Crystal & Symmetry & Case & Functional & Remark & Result & lab value \\
\hline
LiMgTlF$_4$ & I4mm & - & DFT (PBEsol) & without LO-TO splitting & ω$_{max}$(Γ) 529 cm-1 & - \\
Sm2ZnAl & P4/mmm & - & hybrid DFT (HSE06) & - & V/N 24.8 Å^3/atom & - \\
Pb4SeTe3 & P4/mmm & -3% biaxial strain in the (110) plane & DFT (r2SCAN) & - & calculated band gap E$_g$ 0.46 eV & - \\
ScCuSe$_2$ & P$\bar{4}$2$_1$m & - & DFT (PBEsol) & without LO-TO splitting & ω$_{max}$(Γ) 268 cm-1 & - \\
RuGe2 & C2/m & - & hybrid DFT (HSE06) & without LO-TO splitting & ω$_{max}$(Γ) 349 cm-1 & - \\
SnPbTi$_2$O$_6$ & P4mm & - & DFT (PBEsol) & - & harmonic mean of the directional hole effective masses 0.510 m₀; Hill-averaged shear modulus G$_H$ 31.43 GPa; Young's modulus (Voigt–Reuss–Hill average) 82.66 GPa; elastic modulus C$_{11}$ 205.5 GPa; elastic modulus C$_{12}$ 93.21 GPa & - \\
Rh$_2$PdAl & I4/mmm & - & PET-MAD-S 1.6 (machine-learned potential) & without LO-TO splitting & ω$_{max}$(Γ) 260 cm-1 & - \\
AlPSiSe & P3m1 & - & PBEsol on HSE06 bands with spin–orbit coupling & - & isotropically averaged electron mobility μ$_e$ at 300 K 69.71 cm² V⁻¹ s⁻¹; electron mobility in the ab plane at 300 K 63.11 cm² V⁻¹ s⁻¹; electron mobility along the c axis at 300 K 82.90 cm² V⁻¹ s⁻¹; directionally averaged hole mobility at 300 K 116.3 cm² V⁻¹ s⁻¹; μ$_h$,ab (300 K) 33.70 cm² V⁻¹ s⁻¹; hole mobility parallel to c at T = 300 K 281.4 cm² V⁻¹ s⁻¹ & - \\
Ba$_2$CoGa & R3m & -0.5% uniaxial strain along [11-20] & DFT (r2SCAN) & doubtful & average band velocity magnitude at E$_F$ 1.940 10⁵ m/s & - \\
Ru2Si & P-62m & - & mBEEF & - & calculated band gap E$_g$ 0.00 eV & - \\
ordered Si$_{0.5}$Ge$_{0.125}$Sn$_{0.375}$ & P2 & +1.2% uniaxial strain along [001] & DFT (r2SCAN) & without LO-TO splitting & ω$_{max}$(Γ) 417 cm-1 & - \\
TaHfSi & Fmmm & - & hybrid DFT (HSE06) & - & ΔH$_f$ -0.73 eV/atom & - \\
MgCdCo$_2$O$_4$ & R3m & - & SevenNet-l3i5 (machine-learned potential) & not the ground state & V/N 13.3 Å^3/atom & - \\
SbInO$_3$ & Pnma & - & DFT (LDA) & - & harmonic mean of the directional hole effective masses 1.517 m₀ & - \\
CaIrRh & Imma & on the lattice of SrIrRh & DFT (r2SCAN) & - & mean nearest-neighbor separation 2.834 Å; mean Ca-site bond distance (CN = 16) 3.226 Å & - \\
Al$_2$InP$_3$ & P6$_3$22 & -3.6% biaxial strain in the (10-10) plane & DFT (PBEsol) & doubtful & lowest zone-centre optic mode frequency (negative when imaginary) 27.75 cm-1 & - \\
Ga$_5$NP$_4$ & I$\bar{4}$ & - & GFN1-xTB (tight binding) & - & lowest zone-centre optic mode frequency (negative when imaginary) 100.2 cm-1 & - \\
Ba$_4$SeS$_2$Te & Pmmm & +1.5% uniaxial strain along [001] & r2SCAN0+SOC & - & calculated smallest direct gap 3.333 eV & - \\
MgZn4Se2Te3 & I-4m2 & - & hybrid DFT (HSE06) & - & calculated band gap E$_g$ 2.08 eV & - \\
ordered PbSe$_{0.5}$Te$_{0.5}$ & R3m & - & DFT (PBEsol) & - & calculated smallest direct gap 0.883 eV & PbSe0.5Te0.5 (alloy, Fm-3m): band gap = 0.3 eV (300 K, optical gap) \\
Zr6WPt & I4/mmm & - & hybrid DFT (HSE06) & - & bulk modulus B 119 GPa & - \\
SrCa$_2$Sb$_2$ & P$\bar{3}$m1 & - & DFT (LDA) & - & V/N 33.8 Å^3/atom & - \\
Hf$_2$CSb & P6$_3$/mmc & - & OFR2 & - & DOS within ~0.2 eV of E$_F$ 0.462 states/eV per atom & - \\
K2LiSb & R3m & - & DFT (PBEsol) & without LO-TO splitting & ω$_{max}$(Γ) 263 cm-1 & - \\